Compound	Space group	System	Method	Remark	Cell volume per atom [Å^3/atom]	lab value
FePtO₄	Imm2	-	HSE	-	9.7	-
Ni3Sb	I4/mmm	-	HSE	-	12.5	Ni3Sb (Pmmn): volume 13.02 Å³/atom (diffraction)
C₆Al₂Cl₁₀N₂S₄	P1̄	external pressure of 1.5 GPa	r²SCAN+D3(BJ)	-	20.0	C6Al2Cl10N2S4 (P-1) at ambient pressure: volume 22.63 Å³/atom (293 K, diffraction)
Bi₄Te₄SeS	P2/m	uniaxial strain ε = -1.5% along [010]	GFN1-xTB (tight binding)	doubtful: it relaxed to a cell whose proportions differ from the given one's by over 8%	27.7	-
Nb2Mn	I4/mmm	-	r²SCAN	-	15.6	-
Mo₅Mn₃	P4/mmm	-	r²SCAN	doubtful	14.9	-
CSe	Pnma	-	r²SCAN+rVV10	-	26.6	-
ordered HgSe₀.₂₅S₀.₇₅	Cmmm	-	GGA-PBEsol	-	21.0	-
Ba3SrCu2O6	C2	-	r²SCAN	-	16.5	-
Sc₇Ni₂Te₂	Imm2	uniaxial strain ε = -1.5% along [100]	r²SCAN+rVV10	-	21.2	-
MnFeSe2	P-4m2	-	r²SCAN+D3(BJ)	-	18.5	-
InSe2	P-3m1	-	MS-B86bl	-	24.4	-
CaZrNb₂O₈	I4̄m2	-	PET-OMAD-S (machine-learned potential)	-	13.7	-
CClN	I4mm	external pressure of 6 GPa	rVV10	-	16.7	CClN (Pmmn) at ambient pressure: volume 21.63 Å³/atom (diffraction)
Li3Hg2In3Se8	P-4	-	DFT-LDA	-	26.1	-
Mn₂C	I4/mcm	-	GGA-PBEsol	-	8.4	-
La3PbN2	I4/mmm	-	r²SCAN	-	24.8	-
Fe2P2O7	C2/m	-0.5% uniaxial strain along [010]	MACE-MPA-0 (machine-learned potential)	doubtful: it relaxed to a cell whose proportions differ from the given one's by over 8%	11.5	unstrained Fe2P2O7 (P21/c): volume 10.37 Å³/atom (296 K, diffraction)
CrRu₂Ir₆	C2/m	(001) biaxial strain, ε = +1.6%	MACE-MPA-0 (machine-learned potential)	-	14.4	-
Ba₂RuCdN	P4/mmm	-	r²SCAN+SOC	-	26.1	-
YFeNi₄	F4̄3m	-	r²SCAN	-	13.3	-
TaNbAs₂P₂	Pm	-	HISS	-	16.6	-
La₂Mo₂Al₂C	C2/m	-	r²SCAN	-	20.8	-
Sc₆As₄TeS	C2/m	uniaxial strain ε = -1% along [001]	PET-MAD-S 1.6 (machine-learned potential)	-	20.7	-